Task: estimate the DFT-r2SCAN result for VCuAl [P6_3/mmc].
Answer: max. atomic moment 2.04 μB, magnetisation μ0M 0.00 T, spin polarization ratio at the Fermi energy (absolute value) 0.0 % and lowest energy among non-FM spin configurations, referenced to FM -157 meV per magnetic atom

Q: What does r2SCAN+U give for TiOCl [Pmmn]?
A: The max. atomic moment is 0.68 μB, the magnetisation μ0M is 0.00 T and the lowest energy among non-FM spin configurations, referenced to FM is -9 meV per magnetic atom.

Q: What does DFT-r2SCAN give for K4Mn7As6 [C2]?
A: The max. atomic moment is 4.14 μB, the magnetisation μ0M is 0.15 T and the lowest energy among non-FM spin configurations, referenced to FM is -372 meV per magnetic atom.

Q: What does r2SCAN+U give for FeInI4Br [P1]?
A: The max. atomic moment is 3.45 μB, the magnetisation μ0M is 0.00 T and the lowest energy among non-FM spin configurations, referenced to FM is -1 meV per magnetic atom.

Q: What does DFT-PBE give for Li3Cr5Te8 [R-3m]?
A: The max. atomic moment is 3.68 μB, the magnetisation μ0M is 0.53 T, the spin polarization ratio at the Fermi energy (absolute value) is 100 % and the lowest energy among non-FM spin configurations, referenced to FM is 35 meV per magnetic atom.

Q: What does r2SCAN+rVV10 give for TcCo3P2 [Pmn2_1]?
A: The max. atomic moment is 1.59 μB, the magnetisation μ0M is 0.67 T, the spin polarization ratio at the Fermi energy (absolute value) is 36 % and the lowest energy among non-FM spin configurations, referenced to FM is 7 meV per magnetic atom.

Task: estimate the r2SCAN+rVV10 result for ilmenite-type MnGeO3 [R-3].
Answer: max. atomic moment 4.09 μB, magnetisation μ0M 0.00 T and lowest energy among non-FM spin configurations, referenced to FM -60 meV per magnetic atom
In experiments on it, the ordered moment is 4.6 μB (for Mn, 4.2 K, time-of-flight neutron powder diffraction).

Task: estimate the r2SCAN+rVV10 result for MnNiPbBi [P3m1].
Answer: max. atomic moment 4.00 μB, magnetisation μ0M 0.00 T, spin polarization ratio at the Fermi energy (absolute value) 0.0 % and lowest energy among non-FM spin configurations, referenced to FM -23 meV per magnetic atom

Task: estimate the DFT-r2SCAN result for Cs3Co4O12 [P-6m2].
Answer: max. atomic moment 1.18 μB, magnetisation μ0M 0.32 T, spin polarization ratio at the Fermi energy (absolute value) 100 % and lowest energy among non-FM spin configurations, referenced to FM 0.0 meV per magnetic atom

Q: What does r2SCAN+U give for CsOsWO6 [Imma]?
A: The max. atomic moment is 1.14 μB, the magnetisation μ0M is 0.00 T and the lowest energy among non-FM spin configurations, referenced to FM is -123 meV per magnetic atom.

Q: What does r2SCAN+U give for Mn2Cl5 [P2_1]?
A: The max. atomic moment is 4.43 μB, the magnetisation μ0M is 0.00 T and the lowest energy among non-FM spin configurations, referenced to FM is -6 meV per magnetic atom.

Task: estimate the r2SCAN+U+rVV10 result for La2MnInO6 [P2_1/c] (remark: the magnetic order is undecided).
Answer: max. atomic moment 3.36 μB, magnetisation μ0M 0.35 T and lowest energy among non-FM spin configurations, referenced to FM 0.0 meV per magnetic atom

Q: What does r2SCAN+U give for MnWO3F3 [P1]?
A: The max. atomic moment is 3.27 μB and the lowest energy among non-FM spin configurations, referenced to FM is -1.8 meV per magnetic atom.

Q: What does r2SCAN+rVV10 give for MnRe2O8 [P-3m1]?
A: The max. atomic moment is 4.09 μB, the magnetisation μ0M is 0.00 T and the lowest energy among non-FM spin configurations, referenced to FM is -8 meV per magnetic atom.

Q: What does r2SCAN+U give for CdMn4O5 [I-4]?
A: The max. atomic moment is 4.02 μB, the magnetisation μ0M is 0.00 T and the lowest energy among non-FM spin configurations, referenced to FM is -120 meV per magnetic atom.

Task: estimate the DFT-r2SCAN result for ScMnBi2 [P-3m1].
Answer: max. atomic moment 4.18 μB, magnetisation μ0M 0.46 T, spin polarization ratio at the Fermi energy (absolute value) 80 % and lowest energy among non-FM spin configurations, referenced to FM 72 meV per magnetic atom

Task: estimate the r2SCAN+U result for AgCoF3 [Pm-3m] (remark: the magnetic order is undecided).
Answer: max. atomic moment 2.61 μB and magnetisation μ0M 0.00 T

Q: What does DFT-r2SCAN give for Sc9Cl11 [Amm2]?
A: The max. atomic moment is 0.28 μB, the magnetisation μ0M is 0.01 T, the spin polarization ratio at the Fermi energy (absolute value) is 13 % and the lowest energy among non-FM spin configurations, referenced to FM is 0.0 meV per magnetic atom.

Q: What does r2SCAN+U give for LaCoO3 [R3m] (remark: the magnetic order is undecided)?
A: The max. atomic moment is 1.93 μB, the magnetisation μ0M is 0.33 T, the spin polarization ratio at the Fermi energy (absolute value) is 82 % and the lowest energy among non-FM spin configurations, referenced to FM is 1 meV per magnetic atom.
As measured, LaCoO3 (phase not stated) has a saturation moment per atom of 0.14 μB (epitaxial film under tensile strain).

Q: What does r2SCAN+rVV10 give for CuSe2Cl6 [P-1]?
A: The max. atomic moment is 0.41 μB, the magnetisation μ0M is 0.00 T and the lowest energy among non-FM spin configurations, referenced to FM is -11 meV per magnetic atom.

Q: What does r2SCAN+rVV10 give for PbVO3 [P4mm]?
A: The max. atomic moment is 0.69 μB, the magnetisation μ0M is 0.00 T and the lowest energy among non-FM spin configurations, referenced to FM is -23 meV per magnetic atom.

Q: What does r2SCAN+U give for FeRuO(PO4) [C2/c]?
A: The max. atomic moment is 3.54 μB, the magnetisation μ0M is 0.00 T and the lowest energy among non-FM spin configurations, referenced to FM is -42 meV per magnetic atom.

Q: What does DFT-r2SCAN give for RhPt2 [Pnma] (remark: the magnetic order is undecided)?
A: The max. atomic moment is 0.85 μB, the magnetisation μ0M is 0.41 T, the spin polarization ratio at the Fermi energy (absolute value) is 12 % and the lowest energy among non-FM spin configurations, referenced to FM is 3 meV per magnetic atom.

Q: What does DFT-r2SCAN give for MnGaAlTe4 [I-4]?
A: The max. atomic moment is 4.36 μB, the magnetisation μ0M is 0.00 T and the lowest energy among non-FM spin configurations, referenced to FM is -10 meV per magnetic atom.

Task: estimate the r2SCAN+U result for CaVSiO5 [Cc].
Answer: max. atomic moment 0.74 μB, magnetisation μ0M 0.00 T and lowest energy among non-FM spin configurations, referenced to FM -1 meV per magnetic atom

Task: estimate the DFT-PBE result for LiMgNi6C2 [Fm-3m].
Answer: max. atomic moment 0.25 μB, magnetisation μ0M 0.18 T, spin polarization ratio at the Fermi energy (absolute value) 41 % and lowest energy among non-FM spin configurations, referenced to FM 7 meV per magnetic atom

Task: estimate the DFT-r2SCAN result for WMn2B2 [Cmmm].
Answer: max. atomic moment 2.55 μB, magnetisation μ0M 0.77 T, spin polarization ratio at the Fermi energy (absolute value) 12 % and lowest energy among non-FM spin configurations, referenced to FM 7 meV per magnetic atom

Q: What does DFT-r2SCAN give for CeIrGe [Pnma]?
A: The max. atomic moment is 0.61 μB, the magnetisation μ0M is 0.17 T, the spin polarization ratio at the Fermi energy (absolute value) is 50 % and the lowest energy among non-FM spin configurations, referenced to FM is 10 meV per magnetic atom.

Task: estimate the r2SCAN+U result for Cs2Ni2As2O3(AsO4)2 [P1].
Answer: max. atomic moment 1.71 μB, magnetisation μ0M 0.00 T and lowest energy among non-FM spin configurations, referenced to FM -3 meV per magnetic atom

Task: estimate the DFT-r2SCAN result for EuSiN2 [P2_1/c].
Answer: max. atomic moment 6.74 μB, magnetisation μ0M 1.51 T and lowest energy among non-FM spin configurations, referenced to FM 9 meV per magnetic atom

Q: What does r2SCAN+rVV10 give for Li2CoS2 [P4_2/nmc]?
A: The max. atomic moment is 2.32 μB, the magnetisation μ0M is 0.00 T and the lowest energy among non-FM spin configurations, referenced to FM is -73 meV per magnetic atom.

Task: estimate the DFT-r2SCAN result for Mn2Co2B [Ibam].
Answer: max. atomic moment 2.94 μB, magnetisation μ0M 0.00 T, spin polarization ratio at the Fermi energy (absolute value) 0.0 % and lowest energy among non-FM spin configurations, referenced to FM -30.1 meV per magnetic atom